Calculated properties

compound, space group, case, method, result, observed
Co3Al3Si4, #229, -, r2SCAN with the coupling to phonons, "Sommerfeld coefficient γ in r2SCAN, with any correction for spin-orbit coupling 7.45 mJ/(mol K²)", -
double perovskite Sr2YNbO6, -, -, r²SCAN, density 5.34 g/cm³; energy above competing phases -34 meV/atom; cohesive energy 6.51 eV/atom, -
Mg2RuH6, Fm-3m, -, the Bethe-Salpeter equation (on r2SCAN's bands), binding energy of the lowest singlet exciton by the Bethe-Salpeter equation 0.629 eV; separation of the lowest singlet from the first that isn't dark 629 meV, -
Hf2ZrSb, #131, spin-orbit: if heavy, "the bands' velocities (r2SCAN, with PBEsol's spin-orbit correction)", "plasma energy in r2SCAN, with any correction for spin-orbit coupling 4.16 eV", -
ThOSe, #129, -, HSE06+D3, computed least direct gap 1.39 eV; computed band gap with spin-orbit coupling 1.13 eV; density 9.88 g/cm³; energy above competing phases -116 meV/atom, "band gap = 1.65 eV (single crystal, single-crystal optical absorption), density = 9.61 g/cm³ (PbFCl type, directly measured density)"
alpha-MnAs, P63/mmc, (10-12) surface, r²SCAN, surface energy 0.83 J/m², -
ZnAl2Se2S2, #5, -, "AMSET without the carriers' screening of phonons (r2SCAN's bands fitted to HSE06's, with spin-orbit coupling)", share of polar phonons in the pure crystal's scattering of holes at 600 K 91 %; ratio of the best axis's peak power factor with holes at 600 K by AMSET to the worst axis's at that doping 12.5; peak power factor with holes at 600 K by AMSET along the best axis 23.2 μW/(cm K²); conductivity with 10¹⁹ holes per cm³ at 600 K by AMSET 6 S/cm; mobility with 10¹⁹ holes per cm³ at 600 K by AMSET 4 cm²/(V s), -
GaGe2Bi, #122, -, r2SCAN+rVV10, net magnetic moment 0.00 μB per atom, -
MgZr2O5, #63, -, r²SCAN, density 4.42 g/cm³; energy above competing phases 54 meV/atom; cohesive energy 6.91 eV/atom, -
AuSiP, #160, -, r2SCAN+rVV10, density 7.07 g/cm³; energy above competing phases -97 meV/atom; cohesive energy 4.26 eV/atom, -
sodalite-type Ca4Al6O13, -, -, r²SCAN, density 2.59 g/cm³; energy above competing phases 38 meV/atom; cohesive energy 6.19 eV/atom, "density = 2.5 g/cm³ (sodalite type, single crystal, directly measured density)"
CsAs3O8, #147, -, HSE, volume 16.1 Å³ per atom, "CsAs3O8 (C2/c): volume = 14.53 Å³/atom (293 K, diffraction)"
Ti2Sn3O10, #35, -, r²SCAN, electronic permittivity by r2SCAN 5.02, -
PbSiO4, I-4, -, HSE, computed least direct gap 3.99 eV, -
β-SiC, -, "gap: G0W0, wavelength: 193, period: 100, width: 30, height: 150", "r2SCAN with the gap of G₀W₀@r2SCAN, with independent particles", film's refractive index n at 193 nm 3.61; film's extinction coefficient k at 193 nm 0.35, -
La2ZnO4, #62, -, "strained cells' levels (r2SCAN, without spin-orbit coupling)", electrons' deformation potential 1.6 eV, -